Computed values

formula; symmetry; system; theory; ν_H; aggregate compressional wave velocity V_P [km s⁻¹]; transverse wave speed c_T in a polycrystalline solid [km s⁻¹]; θ_D^el [K]; experiment
cubic BAs; F-43m; at 6 GPa; GGA-PBEsol; 0.178; 7.983; 4.996; 694.4; "BAs (F-43m) at ambient pressure: Debye temperature 668 K (single crystal, calorimetric, low-temperature heat capacity); BAs (cubic, F-43m) at ambient pressure: Poisson's ratio 0.22"
rock-salt lithium chloride; Fm-3m, no. 225; -; DFT-LDA; 0.227; 5.821; 3.458; 458.4; Poisson's ratio 0.245 (298 K), longitudinal speed of sound 5.273 km/s (rock salt, 295 K, Hill average of measured single-crystal constants, ultrasonic pulse), transverse speed of sound 3.046 km/s (rock salt, 295 K, Hill average of measured single-crystal constants, ultrasonic pulse), Debye temperature 420 K